[r2SCAN] CoDySi2 [Cmcm]: average volume per atom = 16 Å³ per atom; vs experiment: volume = 15.94 Å³/atom (diffraction)
[r2SCAN] Ti3Sr3O8 [P4/mmm]: average volume per atom = 13 Å³ per atom
[r2SCAN+rVV10] umangite (Cu3Se2): average volume per atom = 17 Å³ per atom; vs experiment: volume = 17.54 Å³/atom (diffraction)
[r2SCAN] Al8NiZr2 [P4/mmm]: average volume per atom = 16 Å³ per atom
[HSE06] Sr2MgGa3 [Cm]: average volume per atom = 26 Å³ per atom
[r2SCAN+rVV10] Cd2Zn3S5 [R3m]: average volume per atom = 22 Å³ per atom
[HSEsol] zinc-blende tin(II) telluride, no spin: average volume per atom = 45 Å³ per atom; vs experiment: SnTe (Fm-3m): volume = 31.45 Å³/atom (diffraction)
[r2SCAN] Al2Ba4NaB8O18Br3 [P42nm]: average volume per atom = 14 Å³ per atom; vs experiment: volume = 13.98 Å³/atom (296 K, diffraction)